Relaxed structures from a DFT study of interstitial Au in Sc2O3 (Ia-3)

They can include metastable forms and reference structures, such as a clean host or a free molecule. Learned potentials proposed many of the starting structures, and made any amorphous part.

A periodic cell (AuO48Sc32, charge +3), relaxed in r2SCAN with forces of up to 0.13 eV/Å left:
81
Lattice="0 0 -9.8336 0 9.8336 0 9.8336 0 0" pbc="T T T"
O 3.666 1.331 -8.992
O 6.297 3.648 -8.895
O 1.394 6.202 -8.862
O 8.419 8.51 -8.862
O 4.007 8.401 -8.555
Au 1.203 1.179 -8.523
O 8.677 1.493 -8.501
O 0.997 3.265 -8.545
O 3.628 4.013 -8.486
O 5.88 6.321 -8.543
O 1.325 8.996 -8.486
O 6.172 0.917 -8.443
O 8.572 5.808 -8.431
Sc 4.95 2.465 -7.738
Sc 9.794 7.318 -7.684
Sc 7.689 0.025 -7.363
Sc 6.992 4.928 -7.372
Sc 2.14 4.91 -7.336
Sc 3.082 9.731 -7.314
Sc 4.959 7.335 -7.008
Sc 9.589 2.602 -6.873
O 1.268 0.952 -6.489
O 3.622 5.832 -6.314
O 6.199 8.893 -6.307
O 3.98 1.379 -6.211
O 5.841 3.53 -6.2
O 8.469 4.08 -6.222
O 0.945 6.304 -6.195
O 8.903 8.459 -6.201
O 1.322 3.618 -5.857
O 8.43 1.312 -5.791
O 6.307 6.207 -5.849
O 3.575 8.506 -5.819
Sc 2.478 2.144 -4.914
Sc 7.319 2.839 -4.865
Sc 4.924 4.921 -4.917
Sc 0 4.951 -4.873
Sc 2.47 7.014 -4.914
Sc 7.374 7.72 -4.923
Sc 4.946 9.829 -4.89
Sc 9.797 9.813 -4.884
O 6.29 1.299 -3.996
O 3.51 3.628 -4.009
O 8.436 6.217 -3.959
O 1.41 8.556 -3.999
O 0.972 1.388 -3.611
O 8.895 3.535 -3.612
O 3.988 6.312 -3.637
O 5.868 8.444 -3.641
O 3.623 0.944 -3.53
O 6.199 3.993 -3.514
O 1.299 5.866 -3.522
O 8.563 8.905 -3.521
Sc 4.928 2.458 -2.834
Sc 0.004 7.346 -2.847
Sc 6.99 0.013 -2.507
Sc 2.83 4.948 -2.493
Sc 7.717 4.929 -2.457
Sc 2.143 9.792 -2.505
Sc 9.818 2.508 -2.126
Sc 4.945 7.375 -2.133
O 8.506 0.981 -1.473
O 4.074 3.601 -1.353
O 1.341 3.96 -1.39
O 6.222 5.875 -1.392
O 3.634 8.876 -1.409
O 5.836 1.382 -1.324
O 8.932 6.312 -1.274
O 0.941 8.405 -1.326
O 3.535 6.214 -0.954
O 6.379 8.543 -0.969
O 8.463 3.648 -0.939
O 1.311 1.254 -0.753
Sc 9.525 9.59 -0.295
Sc 2.67 2.917 -0.113
Sc 7.315 2.157 -0.023
Sc -0.001 4.935 -0.047
Sc 4.955 4.967 -0.006
Sc 7.364 6.994 -0.002
Sc 2.506 7.693 -0.041
Sc 4.973 9.821 -0.036

A periodic cell (AuO48Sc32, charge +3, atomic moments summing to 1.9 μB), relaxed in r2SCAN:
81
Lattice="0 0 -9.8336 0 9.8336 0 9.8336 0 0" pbc="T T T"
O 3.449 1.29 -8.911
O 6.31 3.637 -8.897
O 1.395 6.202 -8.88
O 8.401 8.51 -8.882
Au 1.24 1.245 -8.593
O 8.899 1.385 -8.532
O 0.932 3.454 -8.547
O 3.628 3.997 -8.489
O 5.865 6.31 -8.542
O 4.009 8.418 -8.527
O 1.302 8.904 -8.465
O 6.203 0.959 -8.445
O 8.552 5.832 -8.44
Sc 4.926 2.485 -7.716
Sc 9.807 7.331 -7.697
Sc 2.125 4.926 -7.353
Sc 7.003 4.929 -7.376
Sc 7.704 9.818 -7.343
Sc 2.998 9.679 -7.243
Sc 4.963 7.329 -7.004
Sc 9.676 2.6 -6.84
O 1.292 0.927 -6.387
O 3.628 5.833 -6.318
O 6.216 8.891 -6.307
O 3.997 1.348 -6.213
O 5.831 3.521 -6.214
O 8.483 4.063 -6.24
O 0.941 6.309 -6.204
O 8.897 8.45 -6.204
O 8.421 1.314 -5.83
O 1.35 3.628 -5.841
O 6.316 6.202 -5.848
O 3.598 8.484 -5.78
Sc 2.486 2.123 -4.916
Sc 7.328 2.836 -4.877
Sc 4.92 4.92 -4.919
Sc 9.831 4.956 -4.878
Sc 2.464 7.003 -4.912
Sc 7.377 7.718 -4.911
Sc 4.962 9.83 -4.884
Sc 9.806 9.816 -4.891
O 6.309 1.298 -3.974
O 3.52 3.626 -4.008
O 8.439 6.214 -3.967
O 1.401 8.551 -4.009
O 0.96 1.393 -3.636
O 8.893 3.532 -3.626
O 3.991 6.314 -3.638
O 5.873 8.439 -3.625
O 3.635 0.941 -3.532
O 6.201 3.989 -3.523
O 1.299 5.863 -3.53
O 8.556 8.904 -3.51
Sc 4.926 2.462 -2.836
Sc 0.004 7.35 -2.848
Sc 6.991 0.004 -2.488
Sc 7.716 4.926 -2.464
Sc 2.837 4.96 -2.51
Sc 2.147 9.804 -2.511
Sc 9.818 2.496 -2.136
Sc 4.929 7.375 -2.123
O 8.506 0.96 -1.44
O 4.063 3.597 -1.355
O 1.314 4.003 -1.42
O 6.215 5.871 -1.4
O 3.639 8.896 -1.388
O 5.83 1.4 -1.288
O 8.904 6.326 -1.286
O 0.961 8.395 -1.333
O 1.371 1.296 -0.934
O 8.451 3.637 -0.943
O 3.534 6.213 -0.948
O 6.328 8.554 -0.936
Sc 9.573 9.567 -0.278
Sc 2.603 2.997 -0.158
Sc 7.331 2.144 -0.033
Sc 9.818 4.948 -0.034
Sc 4.957 4.961 -0.008
Sc 7.352 6.993 -0.003
Sc 2.5 7.701 -0.021
Sc 4.95 9.805 -0.023

A periodic cell (AuO48Sc32, charge +1), relaxed in r2SCAN with forces of up to 0.12 eV/Å left:
81
Lattice="0 0 -9.8336 0 9.8336 0 9.8336 0 0" pbc="T T T"
Sc 4.93 9.819 -9.819
O 6.22 3.53 -9.002
O 3.516 1.278 -8.916
O 1.441 6.224 -8.946
O 8.531 8.512 -8.927
O 8.89 1.39 -8.553
O 0.937 3.529 -8.564
O 8.495 5.682 -8.547
O 5.819 6.221 -8.515
O 4.012 8.431 -8.54
O 1.388 9.006 -8.531
O 6.211 0.903 -8.43
O 3.614 3.967 -8.449
Sc 4.857 2.401 -7.762
Sc 0.291 7.508 -7.847
Sc 6.896 4.634 -7.5
Sc 2.837 0.024 -7.366
Sc 7.751 0.01 -7.371
Sc 2.109 4.911 -7.386
Sc 9.83 2.465 -7.037
Sc 4.905 7.372 -7
Au 7.976 6.782 -6.782
O 1.291 0.952 -6.317
O 8.491 3.948 -6.345
O 3.617 5.856 -6.314
O 0.968 6.345 -6.257
O 3.956 1.406 -6.209
O 5.801 3.472 -6.223
O 9.063 8.546 -6.25
O 6.236 8.923 -6.218
O 8.432 1.299 -5.855
O 1.356 3.657 -5.864
O 3.524 8.553 -5.859
O 6.207 6.241 -5.697
Sc 9.79 4.959 -4.96
Sc 0.01 0.047 -4.901
Sc 4.882 0.052 -4.912
Sc 2.429 2.136 -4.924
Sc 7.361 2.806 -4.911
Sc 4.869 4.9 -4.904
Sc 2.451 7.037 -4.916
Sc 7.244 7.845 -4.629
O 6.299 1.301 -3.966
O 3.492 3.635 -3.982
O 1.388 8.566 -3.977
O 8.405 6.256 -3.946
O 8.886 3.558 -3.657
O 0.935 1.423 -3.635
O 1.259 5.862 -3.559
O 3.963 6.315 -3.624
O 3.607 0.971 -3.53
O 6.184 3.976 -3.528
O 5.744 8.527 -3.53
O 8.524 8.945 -3.474
Sc 4.896 2.473 -2.806
Sc 0.006 7.386 -2.807
Sc 2.11 0.02 -2.473
Sc 2.781 4.921 -2.487
Sc 7.711 4.916 -2.464
Sc 6.988 0.058 -2.401
Sc 9.826 2.486 -2.135
Sc 4.891 7.364 -2.08
O 8.539 0.96 -1.407
O 1.279 3.978 -1.424
O 6.196 5.857 -1.391
O 3.637 8.915 -1.4
O 5.835 1.401 -1.279
O 3.945 3.529 -1.309
O 8.895 6.314 -1.3
O 0.949 8.452 -1.302
O 1.385 1.309 -0.969
O 8.432 3.624 -0.954
O 3.508 6.208 -0.96
O 6.318 8.538 -0.906
Sc 0.004 0.033 -0.054
Sc 2.515 7.761 -0.061
Sc 7.383 2.08 -0.022
Sc 2.443 2.807 -0.018
Sc 0.015 4.904 -0.045
Sc 4.862 4.912 -0.032
Sc 7.379 6.999 -0.014

A periodic cell (AuO48Sc32, charge -1), relaxed in r2SCAN with forces of up to 0.15 eV/Å left:
81
Lattice="0 0 -9.8336 0 9.8336 0 9.8336 0 0" pbc="T T T"
Sc 7.396 6.943 -9.811
Sc 4.954 9.793 -9.794
O 6.203 3.504 -9.032
O 8.547 8.491 -8.995
O 3.536 1.277 -8.911
O 1.409 6.221 -8.943
O 8.364 5.41 -8.798
O 8.904 1.381 -8.563
O 0.95 3.514 -8.583
O 5.756 6.2 -8.494
O 4.019 8.432 -8.518
O 1.411 9.028 -8.549
O 6.232 0.896 -8.435
O 3.608 3.95 -8.442
Sc 4.885 2.406 -7.761
Sc 0.269 7.532 -7.784
Sc 6.972 4.645 -7.542
Sc 2.844 0.029 -7.357
Sc 2.1 4.917 -7.394
Sc 7.805 9.807 -7.351
Sc 0.01 2.462 -7.047
Sc 4.935 7.351 -6.944
Au 7.982 6.765 -6.761
O 8.502 3.889 -6.367
O 9.356 8.803 -6.396
O 1.341 1.022 -6.318
O 3.596 5.84 -6.329
O 3.984 1.42 -6.201
O 5.808 3.511 -6.226
O 1.027 6.364 -6.249
O 6.26 8.998 -6.196
O 1.347 3.687 -5.87
O 8.422 1.32 -5.838
O 3.532 8.563 -5.847
O 5.941 6.395 -5.396
Sc 9.71 5.039 -5.04
Sc 0.009 0.089 -4.887
Sc 4.904 0.054 -4.903
Sc 2.434 2.162 -4.929
Sc 7.355 2.815 -4.919
Sc 4.826 4.887 -4.905
Sc 2.451 7.048 -4.903
Sc 7.211 7.778 -4.646
O 1.402 8.583 -3.965
O 6.308 1.309 -3.949
O 3.461 3.633 -3.94
O 8.384 6.247 -3.888
O 8.879 3.568 -3.688
O 0.977 1.455 -3.632
O 1.226 5.869 -3.57
O 3.89 6.317 -3.575
O 3.619 0.979 -3.52
O 6.166 3.964 -3.516
O 5.717 8.55 -3.503
O 8.524 8.941 -3.509
Sc 4.896 2.469 -2.789
Sc 9.83 7.394 -2.815
Sc 2.127 0.021 -2.47
Sc 2.754 4.926 -2.483
Sc 7.701 4.904 -2.463
Sc 6.988 0.032 -2.407
Sc 9.82 2.48 -2.162
Sc 4.884 7.357 -2.072
O 1.282 3.938 -1.454
O 8.548 0.933 -1.419
O 6.185 5.846 -1.384
O 3.638 8.912 -1.378
O 5.838 1.379 -1.277
O 3.939 3.52 -1.297
O 8.91 6.324 -1.322
O 0.965 8.442 -1.309
O 1.394 1.298 -0.976
O 8.431 3.575 -1.022
O 3.496 6.2 -0.933
O 6.315 8.515 -0.897
Sc 0.014 0.011 -0.055
Sc 0.025 4.904 -0.088
Sc 7.393 2.069 -0.029
Sc 2.447 2.789 -0.019
Sc 4.861 4.902 -0.013
Sc 2.508 7.76 -0.032

A periodic cell (AuO48Sc32, atomic moments summing to 0.9 μB), relaxed in r2SCAN with forces of up to 0.15 eV/Å left:
81
Lattice="0 0 -9.8336 0 9.8336 0 9.8336 0 0" pbc="T T T"
Sc 4.941 9.808 -9.808
O 6.218 3.525 -9.016
O 8.535 8.5 -8.961
O 3.525 1.278 -8.915
O 1.429 6.223 -8.945
O 8.44 5.565 -8.662
O 8.896 1.386 -8.557
O 0.946 3.521 -8.572
O 5.789 6.213 -8.502
O 4.013 8.432 -8.53
O 1.391 9.014 -8.533
O 6.221 0.902 -8.433
O 3.612 3.959 -8.446
Sc 4.871 2.404 -7.763
Sc 0.27 7.513 -7.82
Sc 6.931 4.646 -7.515
Sc 2.84 0.025 -7.364
Sc 2.105 4.914 -7.39
Sc 7.776 9.83 -7.36
Sc 0.004 2.463 -7.042
Sc 4.917 7.361 -6.974
Au 7.99 6.76 -6.758
O 8.495 3.914 -6.354
O 1.311 0.98 -6.317
O 3.606 5.849 -6.32
O 1.002 6.353 -6.255
O 9.19 8.662 -6.313
O 3.967 1.412 -6.208
O 5.805 3.489 -6.226
O 6.249 8.959 -6.213
O 1.351 3.67 -5.866
O 3.528 8.558 -5.854
O 8.428 1.31 -5.848
O 6.086 6.312 -5.56
Sc 9.749 5 -5.001
Sc 0.009 0.065 -4.895
Sc 4.893 0.053 -4.909
Sc 2.43 2.147 -4.927
Sc 7.359 2.812 -4.915
Sc 4.849 4.894 -4.906
Sc 2.451 7.043 -4.91
Sc 7.233 7.818 -4.641
O 6.303 1.304 -3.958
O 3.475 3.631 -3.961
O 1.395 8.573 -3.969
O 8.396 6.254 -3.913
O 8.883 3.563 -3.67
O 0.956 1.44 -3.632
O 1.245 5.865 -3.565
O 3.933 6.315 -3.605
O 3.612 0.972 -3.527
O 6.176 3.968 -3.522
O 5.731 8.533 -3.523
O 8.524 8.945 -3.487
Sc 4.895 2.471 -2.799
Sc 0.002 7.39 -2.811
Sc 2.118 0.02 -2.471
Sc 2.769 4.924 -2.487
Sc 7.705 4.91 -2.466
Sc 6.986 0.045 -2.404
Sc 9.823 2.485 -2.147
Sc 4.888 7.362 -2.076
O 8.542 0.95 -1.412
O 1.284 3.958 -1.441
O 6.191 5.852 -1.388
O 3.637 8.915 -1.389
O 5.835 1.391 -1.279
O 3.945 3.526 -1.303
O 8.901 6.319 -1.311
O 0.956 8.447 -1.304
O 1.388 1.303 -0.97
O 8.432 3.604 -0.982
O 3.502 6.207 -0.95
O 6.316 8.529 -0.904
Sc 0.007 0.023 -0.053
Sc 0.022 4.905 -0.067
Sc 7.386 2.075 -0.025
Sc 2.446 2.799 -0.019
Sc 4.862 4.908 -0.023
Sc 7.388 6.973 0
Sc 2.511 7.762 -0.046

A periodic cell (AuO48Sc32, charge +2, atomic moments summing to 0.9 μB), relaxed in r2SCAN:
81
Lattice="0 0 -9.8336 0 9.8336 0 9.8336 0 0" pbc="T T T"
O 3.629 1.331 -8.984
O 6.297 3.647 -8.899
O 1.398 6.194 -8.88
O 8.421 8.529 -8.886
Au 1.185 1.186 -8.526
O 8.701 1.509 -8.491
O 0.943 3.435 -8.542
O 3.624 4.009 -8.48
O 5.869 6.316 -8.543
O 4.02 8.411 -8.546
O 6.178 0.924 -8.444
O 8.555 5.835 -8.437
O 1.33 8.875 -8.44
Sc 4.934 2.464 -7.744
Sc 9.816 7.34 -7.698
Sc 7.702 0.027 -7.367
Sc 2.117 4.911 -7.356
Sc 6.997 4.93 -7.376
Sc 3.038 9.718 -7.301
Sc 4.959 7.337 -7.007
Sc 9.638 2.598 -6.866
O 1.298 0.909 -6.361
O 3.625 5.835 -6.317
O 6.21 8.897 -6.309
O 3.998 1.366 -6.218
O 5.841 3.529 -6.207
O 8.478 4.076 -6.233
O 0.94 6.307 -6.199
O 8.899 8.456 -6.208
O 8.426 1.316 -5.8
O 1.339 3.622 -5.843
O 6.312 6.208 -5.848
O 3.584 8.497 -5.807
Sc 2.473 2.118 -4.924
Sc 7.325 2.842 -4.871
Sc 0.002 4.949 -4.876
Sc 4.916 4.916 -4.921
Sc 2.468 7.009 -4.915
Sc 7.38 7.728 -4.923
Sc 4.953 9.83 -4.893
Sc 9.815 9.817 -4.898
O 6.298 1.3 -3.989
O 3.514 3.624 -4.008
O 8.438 6.215 -3.969
O 1.405 8.546 -3.998
O 0.96 1.392 -3.628
O 8.897 3.532 -3.617
O 3.99 6.312 -3.636
O 5.866 8.441 -3.636
O 3.629 0.939 -3.535
O 6.198 3.991 -3.515
O 1.3 5.859 -3.525
O 8.557 8.899 -3.515
Sc 4.921 2.459 -2.833
Sc 0.003 7.347 -2.847
Sc 6.994 0.005 -2.494
Sc 2.835 4.943 -2.494
Sc 7.723 4.924 -2.458
Sc 2.143 9.808 -2.497
Sc 9.832 2.491 -2.123
Sc 4.934 7.375 -2.123
O 8.51 0.965 -1.45
O 1.325 3.981 -1.407
O 6.219 5.865 -1.395
O 3.635 8.881 -1.402
O 5.838 1.389 -1.32
O 4.054 3.585 -1.343
O 8.913 6.317 -1.284
O 0.952 8.391 -1.328
O 6.355 8.542 -0.962
O 1.363 1.263 -0.904
O 8.456 3.641 -0.945
O 3.534 6.211 -0.949
Sc 9.587 9.597 -0.289
Sc 2.612 2.925 -0.107
Sc 4.956 -0.001 -0.029
Sc 7.325 2.154 -0.018
Sc 9.831 4.926 -0.023
Sc 4.944 4.958 -0.007
Sc 7.362 6.999 -0.006
Sc 2.501 7.7 -0.02

A periodic cell (AuO48Sc32, charge +4, atomic moments summing to 0.9 μB), relaxed in r2SCAN with forces of up to 0.10 eV/Å left:
81
Lattice="0 0 -9.8336 0 9.8336 0 9.8336 0 0" pbc="T T T"
Sc 7.358 6.989 -9.831
O 3.524 1.293 -8.93
O 6.303 3.643 -8.894
O 1.393 6.211 -8.863
O 8.414 8.5 -8.861
Au 1.213 1.214 -8.569
O 0.983 3.276 -8.555
O 8.819 1.405 -8.523
O 3.626 3.998 -8.492
O 5.877 6.317 -8.542
O 4.001 8.405 -8.54
O 1.309 9.027 -8.516
O 6.203 0.957 -8.449
O 8.568 5.808 -8.432
Sc 4.943 2.486 -7.712
Sc 9.788 7.308 -7.684
Sc 6.994 4.931 -7.372
Sc 2.145 4.926 -7.335
Sc 3.055 9.695 -7.266
Sc 7.686 9.814 -7.339
Sc 4.963 7.324 -7.006
Sc 9.622 2.622 -6.838
O 1.27 0.972 -6.527
O 3.626 5.828 -6.315
O 6.202 8.888 -6.306
O 3.98 1.363 -6.206
O 5.835 3.524 -6.204
O 8.469 4.078 -6.224
O 0.946 6.305 -6.199
O 8.901 8.457 -6.198
O 1.331 3.623 -5.855
O 8.43 1.313 -5.815
O 6.31 6.203 -5.846
O 3.591 8.493 -5.796
Sc 2.493 2.151 -4.904
Sc 7.319 2.836 -4.864
Sc 4.928 4.924 -4.912
Sc 9.831 4.959 -4.872
Sc 2.469 7.006 -4.913
Sc 7.373 7.709 -4.911
Sc 4.956 9.83 -4.88
Sc 9.784 9.812 -4.873
O 6.3 1.298 -3.982
O 3.517 3.629 -4.007
O 8.438 6.215 -3.958
O 1.409 8.56 -4.017
O 0.974 1.387 -3.617
O 8.893 3.534 -3.619
O 3.99 6.313 -3.637
O 5.875 8.441 -3.633
O 3.631 0.946 -3.53
O 6.2 3.992 -3.517
O 1.3 5.866 -3.525
O 8.562 8.909 -3.509
Sc 0.006 7.343 -2.854
Sc 4.931 2.461 -2.836
Sc 6.984 0.011 -2.501
Sc 7.712 4.932 -2.462
Sc 2.832 4.957 -2.502
Sc 2.155 9.784 -2.529
Sc 9.806 2.51 -2.139
Sc 4.941 7.374 -2.133
O 8.497 0.979 -1.462
O 4.078 3.606 -1.357
O 1.331 3.974 -1.397
O 6.221 5.88 -1.395
O 3.641 8.892 -1.396
O 5.825 1.393 -1.295
O 8.926 6.325 -1.275
O 0.961 8.4 -1.342
O 3.535 6.215 -0.953
O 8.459 3.647 -0.938
O 6.359 8.553 -0.944
O 1.298 1.276 -0.772
Sc 9.522 9.548 -0.32
Sc 2.655 2.969 -0.152
Sc 9.823 4.955 -0.053
Sc 7.314 2.159 -0.043
Sc 4.962 4.97 -0.007
Sc 2.51 7.692 -0.044
Sc 4.969 9.796 -0.031

A periodic cell (AuO48Sc32, charge +5), relaxed in r2SCAN with forces of up to 0.15 eV/Å left:
81
Lattice="0 0 -9.8336 0 9.8336 0 9.8336 0 0" pbc="T T T"
O 3.52 1.292 -8.901
O 6.277 3.628 -8.944
O 1.421 6.198 -8.884
O 8.298 8.533 -8.738
O 8.887 1.42 -8.552
O 3.936 8.427 -8.565
O 0.947 3.521 -8.544
O 3.638 4.007 -8.465
O 6.011 6.454 -8.531
O 1.288 8.942 -8.472
O 6.185 0.98 -8.427
O 8.534 6.009 -8.293
Sc 4.858 2.457 -7.733
Sc 0.292 7.391 -7.707
Sc 2.795 0.048 -7.383
Sc 7.707 0.291 -7.359
Sc 7.041 4.622 -7.391
Sc 2.121 4.866 -7.365
Au 7.375 7.376 -7.376
Sc 0.058 2.457 -7.014
Sc 4.622 7.357 -7.043
O 6.215 8.739 -6.454
O 1.278 0.906 -6.285
O 8.563 3.934 -6.321
O 3.628 5.805 -6.277
O 3.968 1.394 -6.205
O 5.864 3.494 -6.197
O 0.979 6.321 -6.185
O 8.739 8.295 -6.215
O 6.452 6.216 -6.01
O 3.494 8.55 -5.865
O 8.473 1.285 -5.806
O 1.395 3.623 -5.848
Sc 4.838 0.041 -4.865
Sc 2.45 2.112 -4.915
Sc 7.384 2.793 -4.867
Sc 4.865 4.836 -4.876
Sc 0.012 4.901 -4.901
Sc 2.457 7.014 -4.858
Sc 0.043 0.051 -4.835
Sc 7.359 7.706 -4.623
O 6.286 1.277 -4.008
O 3.531 3.622 -3.98
O 1.396 8.542 -3.967
O 8.426 6.184 -3.935
O 0.934 1.386 -3.622
O 8.9 3.518 -3.624
O 4.009 6.285 -3.637
O 5.807 8.472 -3.63
O 3.623 0.935 -3.531
O 6.206 3.968 -3.521
O 1.292 5.848 -3.52
O 8.551 8.885 -3.496
Sc 4.917 2.449 -2.803
Sc 0.047 7.364 -2.795
Sc 2.111 0 -2.452
Sc 7.015 0.059 -2.457
Sc 2.8 4.915 -2.465
Sc 7.736 4.856 -2.457
Sc 0 2.466 -2.113
Sc 4.869 7.384 -2.121
O 8.545 0.948 -1.395
O 1.293 3.98 -1.385
O 6.199 5.864 -1.418
O 3.624 8.901 -1.397
O 5.848 1.396 -1.292
O 3.981 3.531 -1.293
O 8.943 6.277 -1.285
O 0.908 8.462 -1.278
O 6.323 8.564 -0.98
O 1.386 1.292 -0.936
O 8.463 3.636 -0.907
O 3.521 6.204 -0.95
Sc 7.392 7.043 -0.291
Sc 0.078 4.874 -0.051
Sc 4.875 4.864 -0.078
Sc 2.459 7.733 -0.059
Sc 4.904 0.013 -0.013
Sc 0.052 0.078 -0.042
Sc 7.365 2.12 -0.048
Sc 2.463 2.803 0

A periodic cell (AuO48Sc32, charge +3), relaxed in r2SCAN with forces of up to 0.27 eV/Å left:
81
Lattice="0 0 -9.8336 0 9.8336 0 9.8336 0 0" pbc="T T T"
Sc 7.346 2.028 -9.794
Sc 5.004 4.876 -9.83
Sc 7.419 6.991 -9.831
Sc 2.503 7.718 -9.827
Sc 0.036 9.723 -9.767
O 3.583 1.255 -8.916
O 6.347 3.582 -8.903
O 1.433 6.165 -8.948
O 8.462 8.489 -8.845
O 1.005 3.515 -8.583
O 5.908 6.272 -8.554
O 4.044 8.385 -8.552
O 8.91 1.35 -8.543
O 3.672 3.938 -8.487
O 8.601 5.787 -8.456
O 6.238 0.884 -8.438
O 1.343 8.834 -8.398
Sc 4.997 2.43 -7.779
Sc 0.027 7.354 -7.747
Sc 2.179 4.945 -7.475
Sc 7.028 4.888 -7.412
Sc 2.928 9.712 -7.427
Sc 7.746 9.79 -7.342
Sc 9.773 2.47 -7.129
Sc 4.979 7.334 -7.024
O 1.465 1.091 -6.544
O 4.248 1.196 -6.253
O 8.527 3.958 -6.346
O 3.678 5.792 -6.316
O 0.993 6.304 -6.264
O 6.237 8.856 -6.283
O 5.884 3.482 -6.214
O 8.971 8.418 -6.181
O 8.558 1.266 -5.857
O 6.389 6.174 -5.863
O 3.556 8.467 -5.854
O 1.257 3.677 -5.752
Au 2.76 2.365 -5.703
Sc 9.591 5.181 -5.114
Sc 7.397 2.743 -4.929
Sc 5.021 4.907 -4.937
Sc 2.512 6.957 -4.938
Sc 7.392 7.755 -4.921
Sc 0.061 9.802 -4.882
Sc 4.908 9.727 -4.804
O 3.498 3.561 -4.145
O 6.381 1.229 -3.978
O 1.445 8.486 -3.965
O 8.414 6.246 -3.931
Sc 1.324 3.376 -3.701
O 9.075 3.558 -3.645
O 1.308 5.651 -3.608
O 4.027 6.264 -3.603
O 5.921 8.372 -3.596
O 0.865 1.403 -3.508
O 6.277 3.924 -3.549
O 8.62 8.91 -3.528
O 3.738 0.847 -3.402
Sc 4.965 2.366 -2.826
Sc 0.037 7.37 -2.785
Sc 2.175 9.813 -2.458
Sc 7.76 4.878 -2.439
Sc 7.045 9.774 -2.45
Sc 2.966 5.065 -2.32
Sc 4.999 7.367 -2.075
Sc 9.681 2.225 -1.863
O 1.355 3.822 -1.608
O 4.023 3.552 -1.365
O 6.26 5.812 -1.393
O 3.658 8.838 -1.374
O 8.501 0.771 -1.274
O 5.878 1.358 -1.291
O 8.951 6.256 -1.294
O 0.976 8.384 -1.273
O 1.37 1.216 -0.861
O 8.45 3.56 -0.915
O 3.606 6.209 -0.866
O 6.353 8.5 -0.925
Sc 2.522 2.74 -0.032
Sc 0.016 4.896 -0.012
Sc 4.957 9.785 -0.019

A periodic cell (AuO48Sc32, charge +3), relaxed in r2SCAN with forces of up to 0.19 eV/Å left:
81
Lattice="0 0 -9.8336 0 9.8336 0 9.8336 0 0" pbc="T T T"
O 8.502 8.472 -8.97
O 3.528 1.314 -8.88
O 1.397 6.192 -8.917
O 9.059 1.268 -8.66
O 6.409 3.601 -8.746
O 0.975 3.522 -8.576
O 4.007 8.474 -8.556
O 3.62 4.031 -8.477
O 5.838 6.34 -8.55
O 1.321 8.869 -8.469
O 6.298 1.056 -8.365
O 8.533 5.845 -8.423
Sc 0.051 7.337 -7.757
Sc 4.697 2.546 -7.66
Sc 7.799 9.587 -7.456
Au 7.378 2.463 -7.383
Sc 2.114 4.951 -7.384
Sc 2.814 9.807 -7.388
Sc 6.959 5.164 -7.318
Sc 0.233 2.38 -7.108
Sc 4.873 7.418 -7.015
O 8.46 3.865 -6.403
O 1.308 0.893 -6.297
O 3.606 5.887 -6.304
O 6.226 8.91 -6.349
O 3.953 1.401 -6.195
O 0.919 6.282 -6.218
O 8.92 8.415 -6.224
O 5.698 3.658 -6.115
O 8.354 1.315 -6.025
O 1.4 3.611 -5.893
O 3.53 8.566 -5.855
O 6.257 6.284 -5.803
Sc 4.925 0.009 -4.93
Sc 2.47 2.118 -4.882
Sc 0.042 4.92 -4.899
Sc 4.857 4.984 -4.858
Sc 2.446 7.041 -4.937
Sc 7.378 7.746 -4.903
Sc 0.034 9.791 -4.905
Sc 7.284 2.879 -4.719
O 6.317 1.305 -3.971
O 8.443 6.19 -4.022
O 1.368 8.547 -4.021
O 3.488 3.648 -3.935
O 0.932 1.379 -3.665
O 8.886 3.533 -3.647
O 1.268 5.836 -3.557
O 3.915 6.372 -3.598
O 5.859 8.457 -3.637
O 3.641 0.94 -3.531
O 8.549 8.892 -3.546
O 6.173 4.003 -3.448
Sc 4.875 2.462 -2.782
Sc 0 7.363 -2.827
Sc 7.742 4.956 -2.453
Sc 2.133 9.813 -2.491
Sc 7.024 9.802 -2.483
Sc 2.789 4.942 -2.449
Sc 0.054 2.461 -2.155
Sc 4.926 7.394 -2.116
O 8.589 0.922 -1.49
O 1.285 3.985 -1.405
O 6.21 5.865 -1.394
O 3.659 8.922 -1.382
O 5.876 1.391 -1.29
O 3.996 3.545 -1.274
O 8.903 6.303 -1.301
O 1.011 8.383 -1.343
O 1.44 1.273 -1.002
O 8.444 3.619 -0.968
O 3.559 6.21 -0.921
O 6.316 8.567 -0.919
Sc 7.481 2.045 -0.216
Sc 2.457 2.806 -0.057
Sc 0.071 9.769 -0.083
Sc 4.886 0.005 -0.038
Sc 0.001 4.915 -0.01
Sc 4.89 4.968 -0.036
Sc 7.381 7.01 -0.037
Sc 2.48 7.716 -0.005
